Computed values

crystal, space group, case, theory, remark, result, experimental value
ordered Mg0.5Zn0.5O, P3m1, +3% [11-20] uniaxial strain, DFT (PBE), -, computed lowest direct band-gap energy E_dir 1.747 eV, "Mg0.5Zn0.5O (alloy, P63mc): band gap 4.5 eV (film)"
Sc2In3GaN6, Cm, biaxially strained by -1.2% in the (001) plane, DFT (LDA), -, computed bandgap 1.13 eV, -
TaNb4CrN6, P3m1, +1.6% uniaxial strain along [11-20], DFT (r2SCAN), -, density of electronic states g(E) within roughly 0.4 eV on either side of the Fermi level 0.292 states/eV per atom; strain-induced change in total energy 4.237 meV atom⁻¹; applied uniaxial stress (σ > 0 for tension) 8.233 GPa, -
ScAlO3 (scandium orthoaluminate), R-3c, at 5 gigapascals, DFT (PBEsol), -, computed bandgap 4.03 eV, -
CsSnCl2Br perovskite, P4/mmm, -, HSE06@PBE, -, computed lowest direct band-gap energy E_dir 1.058 eV, "CsSnCl2Br (alloy, Pm-3m): band gap 2.42 eV (diffuse reflectance)"
Pb2BiTaO6, Fm-3m, -, MACE-MPA-0 (machine-learned potential), without LO-TO splitting, highest Γ-point phonon frequency 801 cm-1, -
ZrSiO4, P21, -, RPBE, -, computed lowest direct band-gap energy E_dir 4.832 eV, -
Ag3Pt, Pm-3m, on the lattice of Ag3In, DFT (PBE), -, nearest-neighbor distance averaged over all atoms 2.996 Å; average Pt-site bond length (12 nearest neighbors) 2.996 Å, -
FeNiGe2, Pmc21, -2.25% biaxial strain in the (001) plane, WC, -, density of electronic states g(E) within roughly 0.2 eV on either side of the Fermi level 0.732 states/eV per atom; DOS spin polarization near E_F -49.58 %; largest local magnetic moment (spin contribution) 1.118 μ_B, -
BiSb3Se2Te4, Imm2, at 1.5 gigapascals, DFT (r2SCAN), -, density of electronic states g(E) within roughly 0.2 eV on either side of the Fermi level 0.560 states/eV per atom, -
HfWCN, R3m, at 10 gigapascals, DFT (PBE), -, a-axis lattice constant 3.137 Å; lattice constant c 15.32 Å; ρ_calc 14.82 g/cm³; nearest-neighbor distance averaged over all atoms 2.187 Å; minimum distance from Hf to its nearest neighbors 2.224 Å; longest Hf bond length in the first coordination shell 2.257 Å, -
TiNbSi2, Pmm2, -, RPBE, -, density of electronic states g(E) within roughly 0.2 eV on either side of the Fermi level 0.581 states/eV per atom; mean carrier speed at the Fermi energy 4.538 10⁵ m/s, -
AgCrS2 (silver chromium disulfide), R3m, -, DFT (r2SCAN), -, cell volume per atom 18.3 Å3/atom, volume 18.11 Å³/atom (diffraction)
PbGeCO, P3m1, -, PBE+D3(BJ), -, cell volume per atom 16.1 Å3/atom, -
FeCoNi2B2, Fmm2, -, DFT (PBE), -, longest B bond length in the first coordination shell 2.164 Å, -
CaF2, Pnma, -, GW (G0W0@PBE), -, computed lowest direct band-gap energy E_dir 11.09 eV, CaF2 (Fm-3m): smallest direct gap 12.1 eV (far-UV reflectance)